Computed values

With SevenNet-l3i5+D3(BJ) (machine-learned potential), we obtain for CdCa2I5Br [#8] a volume of 37 Å³ per atom.

In experiments on unstrained ZrN (Fm-3m), the volume is 11.99 Å³/atom (diffraction). With hybrid DFT (HSE06), we obtain for zirconium nitride [#189] (ε_biax = +2.4% in the (0001) plane) a volume of 13 Å³ per atom.

Calculations on Al4NAs2Sb [#121] (under an applied pressure of 0.5 GPa) with DFT (r2SCAN) yield a volume of 20 Å³ per atom.

With SG4, we obtain for Al4N2PAs [I-42m] a volume of 15 Å³ per atom.

With rigid-ion Morse (force field), we obtain for Zn2SnO4 [Pbam] a volume of 11 Å³ per atom.

In experiments on ScVO4 (I41/amd) at ambient pressure, the volume is 11.72 Å³/atom (diffraction). With DFT-PBEsol, we obtain for scandium vanadate [#13] (under an applied pressure of 3 GPa) a volume of 10 Å³ per atom.

Calculations on Ag4Si [#229] with DFT (LDA) yield a volume of 19 Å³ per atom.

Calculations on Pb4SSe2Te [#123] (ε_biax = +0.5% in the (001) plane) with DFT (r2SCAN) yield a volume of 31 Å³ per atom.

Calculations on ZnCuMg4 [#97] with DFT (r2SCAN) yield a volume of 19 Å³ per atom.

With rev-vdW-DF2, we obtain for KSe8 [I-4m2] (remark: doubtful: it relaxed to a cell whose proportions differ from the given one's by over 8%) a volume of 33 Å³ per atom.

In the lab, AuSn (P63/mmc) shows a volume of 22.35 Å³/atom (diffraction). With BLYP, we obtain for δ-AuSn [P63/mmc] a volume of 26 Å³ per atom.

Calculations on B3N2As [#156] with MACE-MPA-0 (machine-learned potential) yield a volume of 8 Å³ per atom.

Calculations on Sc3Sb2S [#164] with DFT (LDA) yield a volume of 21 Å³ per atom.

With MACE-MPA-0 (machine-learned potential), we obtain for Ta3Pt4 [I4/mmm] a volume of 17 Å³ per atom.

With PET-MAD-S 1.6+D3(BJ) (machine-learned potential), we obtain for In3GaSe3S [Cm] (at 4 GPa) a volume of 25 Å³ per atom.

With DFT-PBEsol, we obtain for VLaNaO4 [#129] (-0.75% strain applied along the [001] axis) (remark: not the ground state) a volume of 13 Å³ per atom.